First-principles data

| crystal | space group | case | measured | theory | result |
|---|---|---|---|---|---|
| In2Se | #164 | - | - | r2SCAN+rVV10 | G-modulus 18 GPa; modulus of elasticity in tension 47 GPa |
| Rh3VO6 | R3 | - | - | r2SCAN+U | computed minimum direct band gap 1.18 eV |
| Ru2CaH6 | #62 | - | - | DFT-r2SCAN | total magnetic moment per atom 0.00 Bohr magnetons per atom |
| Bi2CdSe2S2 | R-3m | - | - | Meep, on r2SCAN+D4 with the gap of HSE06 | wire-grid polarisation extinction ratio for 365 nm light 51.9 dB; WGP transmission T (λ = 365 nm) 52 % |
| LuNaO2 | #166 | temperature: 300 | - | Boltzmann equation in r2SCAN | average lattice thermal conductivity at 300 K (r2SCAN) 10.9 W/(m·K); smallest principal value of the lattice thermal conductivity tensor at 300 K from the Boltzmann transport equation with r²SCAN 5.06 W/(m·K); κL,max/κL,min at 300 K (r2SCAN, BTE) 2.73; mean relative phonon linewidth at 300 K (BTE, r2SCAN) 2.41 %; wave-like tunneling fraction of the lattice thermal conductivity at 300 K from the Boltzmann transport equation with r2SCAN 1.54 % |
| Fe2BeAs2 | P21/m | (011) surface | - | DFT-r2SCAN | γ_surf 0.82 J/m2 |
| OsRuW | #63 | - | - | DFT-r2SCAN | bulk elastic modulus 352 GPa |
| C49 HfSi2 | - | spin-orbit: if heavy | - | the Boltzmann equation for a metal (r2SCAN, scaled by Ziman's formula, with PBEsol's spin-orbit correction) | Ziman resistivity ρe-ph at T = 77 K (r²SCAN plus SOC correction, if any) 1.94 micro-ohm cm |
| Sn2In4ZnCdAs8(102) slab | #5 | - | - | r2SCAN+rVV10 | γ_surf 0.72 J/m2 |
| TeSe2 | #166 | temperature: 300 | - | Boltzmann equation in PET-MAD, on a structure that the potential relaxed and DFT didn't | off-diagonal share of the lattice thermal conductivity at 300 K in an MLIP-based BTE calculation 7.93 %; τ_4ph⁻¹/τ_tot⁻¹ for heat-carrying phonons at T = 300 K (machine-learned potential, Boltzmann equation) 9.7 %; mean free path above which phonons carry half of the heat at 300 K (Boltzmann transport, machine-learned potential) 13.6 nm; a-axis lattice thermal conductivity at 300 K (BTE, machine-learned potential) 3.29 W/(m·K); MLIP-BTE κl ∥ b at 300 K 3.29 W/(m·K); κL,c(300 K) from MLIP + phonon BTE 0.43 W/(m·K) |
| Mo3O6F2 | #10 | - | - | DFT-r2SCAN | computed bandgap 0.00 eV |
| xenotime-type ScAsO4 | - | - | - | DFT-r2SCAN | bulk elastic modulus 162 GPa |
| Y5RhAu9 | Cm | - | - | phonons alone in PBEsol, at 300 K | electron λ_mfp(300 K) 10.4 nm |
| Li3UN3 | Pm-3m | - | - | DFT-r2SCAN | bulk elastic modulus 146 GPa |
| BaNaBr3 | #62 | - | - | DD-RSH-CAM with spin-orbit coupling | computed bandgap 7.17 eV |
| Os7Ga12Al12 | Pm-3 | - | - | DFT-r2SCAN | formation energy -0.31 eV per atom |
| Zr2CN | P4/mmm | - | - | G0W0 from r2SCAN | inelastic lifetime τ of 2 eV electrons in the G0W0 approximation 10.0 fs; λ_IMFP of electrons at an energy of 2 eV (G0W0) 8.8 nm; λ_IMFP of electrons at an energy of 5 eV (G0W0) 1.3 nm; G0W0 hole lifetime at 2 eV 17.3 fs; hole IMFP at 2 eV (G0W0) 10.2 nm |
| Al2NiLi(111) slab | #225 | ISPIN = 1 | - | DFT-r2SCAN | E_vac − EF 3.38 eV |
| Sn3Ga6Be2B2O20 | #2 | - | - | DFT-HSE06 | formation energy -2.03 eV per atom |
| chalcopyrite CdGeAs2 | - | - | - | r2SCAN+rVV10 | average volume per atom 24.9 Å³/atom |
| NO2F(31-2) slab | #9 | - | - | r2SCAN+rVV10 | γ_surf 0.15 J/m2 |
| AgThNTe | P4/nmm | - | - | TASK | computed Eg^dir − Eg (TASK) 0.05 eV |
| Ca2FeOsO6 | Cm | - | Ca2FeOsO6 (P21/c): band gap = 1.2 eV | r2SCAN+U | computed bandgap 1.23 eV |
| Li3N2 | Immm | - | - | DFT-r2SCAN | polarization contrast in reflectance at 532 nm 87 points |